compound	symmetry	system	theory	remark	result	observed
D0a NbNi3	-	Mo atom occupying a Nb lattice site (Mo_Nb), 1 in every 8 substituted	DFT-r2SCAN	-	DOS within ~0.4 eV of EF 0.642 states/eV per atom	-
GeSiO4	P21/c	neutral Si vacancy, 36-atom cell	revTPSS	doubtful: the moment doesn't fit the electron count, so bands are partly filled on this k-mesh	computed widest band gap in the vicinity of the Fermi level 2.997 eV; computed occupied-unoccupied gap 0.000 eV	-
SnSi3	Pmn21	neutral Sn vacancy, 32-atom cell, Sn-rich	DFT-PBEsol	-	formation enthalpy 3.0 eV	-
calcium magnesium hafnium phosphide CaMgHf2P4	#123	neutral Mg-on-Hf antisite (Mg_Hf), 64-atom supercell	DFT-r2SCAN	-	DOS within ~0.4 eV of EF 0.251 states/eV per atom	-
gallium sulfide GaS	#187	-	HSE06@PBE	-	computed smallest direct gap 2.658 eV	GaS (P63/mmc): smallest direct gap 2.83 eV (single crystal, 298 K, peak position, possibly excitonic, reflection peak)
W2MoTeS2Se3	-	sheet	Stillinger-Weber (force field)	-	mixing energy relative to isostructural W2MoS3Se3 and W2MoTe3Se3 sheets 33.74 meV per atom	-
BAlAsBi (11-20)	#160	film thickness 7.9 Å	PBE+D4	doubtful: it includes the strain energy of another functional's geometry	surface energy γ 0.9 J/m²	-
iron oxide Fe3O4	#141	-	DFT-PBEsol	-	DOS within ~0.4 eV of EF 0.504 states/eV per atom; spin polarization near the Fermi level -66.89 %; largest on-site spin moment 3.481 μB	Fe3O4 (Fd-3m): ordered moment 3.7 μB (powder, for Fe, 298 K, B (octahedral) site, room temperature uncertain)
rutile NiF2	#136	neutral interstitial F (F_i), 24-atom supercell	DFT-r2SCAN	-	computed widest band gap in the vicinity of the Fermi level 1.937 eV; computed occupied-unoccupied gap 0.000 eV	undoped NiF2 (P42/mnm): band gap 9.0 eV
titanium zirconium carbide TiZrC2	#123	(110) face, film thickness 11.4 Å	PW91	-	DOS within ~0.2 eV of EF 0.210 states/eV per atom	-
indium gallium oxide InGaO3	#155	-	DFT-PBE	-	cell length a 5.338 Å; cell parameter along the c axis 14.11 Å; mass per unit volume 6.656 g/cm3; average nearest-neighbor distance 2.054 Å; mean Ga–neighbor distance (6 nearest neighbors) 2.052 Å	-
Sn3GeS4Se4	#164	neutral Kr in an interstitial position (Kr_i), relative to the pure elements, supercell of 36 atoms	SevenNet-0+D3(BJ) (machine-learned potential)	-	formation enthalpy 2.3 eV	-
Ge6Si (100)	#12	film thickness: 16.3 Å, termination: H	PBE0@PBE	-	computed band gap Eg 1.9 eV	-
wurtzite InSb (11-20)	-	film thickness 9.2 Å	DFT-r2SCAN	-	average nearest-neighbor distance 2.816 Å; slab thickness between the outermost nuclei 7.475 Å; minimum distance between any two atoms 2.800 Å	-
La-Hg compound LaHg2	#191	-	DFT (LDA)	-	average volume per atom 25 A^3/atom	volume 25.83 Å³/atom (diffraction)
AlB3N2P2	#8	sheet, 1L	PBEsol+D3	-	electron affinity (EA) 3.8 eV	-
Sb4S3Te3	#8	sheet, 1L	HSE06@PBE	-	computed band gap Eg 1.2 eV	-
Zn2GeO4	I-42d	(110) surface, 7.6 Å film	DFT-PBEsol	-	electron affinity (EA) 5.3 eV	-
Sr4Se3S	#221	-	r²SCAN+D3(BJ)	-	bulk elastic modulus 49 GPa	-
vanadium tin sulfide VSnS4	#12	sheet, 2 layers thick	DFT-PBEsol	-	net magnetic moment μ 0.1 μB/atom	-
Ta2AsPO10	#5	-	DFT-PBEsol	-	average volume per atom 13 A^3/atom	-
AsN	Cmc21	sheet, 2 layers	GLLB-SC	-	computed smallest direct gap 3.011 eV	-
Sn3GeF8	#5	-	r²SCAN+rVV10	-	formation energy from the elements -2.4 eV per atom	-
antifluorite K2PtCl6	-	Sr atom occupying a K lattice site (Sr_K), 1 in every 8 substituted	DFT-PBEsol	doubtful	total magnetization of the cell 0.200 μB; largest on-site spin moment 0.023 μB	-